Calculated properties

formula, symmetry, method, remark, index of refraction (n), double refraction, measured
PbNi₂V₂O₈ (lead nickel vanadium oxide), "I4₁cd, no. 110", "HSE06, on the structure from r2SCAN, of the electrons alone, at long wavelengths", -, 2.196, 0.071, -
Sr₄V₄O₁₁ (strontium vanadium oxide), "Cmmm, no. 65", "HSE06, on the structure from r2SCAN+U, of the electrons alone, at long wavelengths", relaxed again into space group C2/m, 2.290, 0.171, -
MoFeLaCaO₆, "P2₁, no. 4", "HSE06, on the structure from r2SCAN+U, of the electrons alone, at long wavelengths", -, 2.558, 0.156, -
beta-MoMgO₄, "C2/m, no. 12", "r2SCAN, of the electrons alone, at long wavelengths", -, 1.779, 0.029, "refractive index = 1.82 (powder, at 589 nm, least principal value, grain immersion in white light)"
BaV₂O₆ (barium vanadium oxide), "C222, no. 21", "LDA, of the electrons alone, at long wavelengths", -, 2.006, 0.099, -
SrCeO3, Pnma, "PBEsol, of the electrons alone, at long wavelengths", -, 2.289, 0.023, -
ZnMnTi₂O₆ (zinc manganese titanium oxide), "R3, no. 146", "HSE06, on the structure from r2SCAN+U, of the electrons alone, at long wavelengths", -, 2.268, 0.140, -
CaY2O4, Fd-3m, "r2SCAN, of the electrons alone, at long wavelengths", -, 1.864, 0.000, -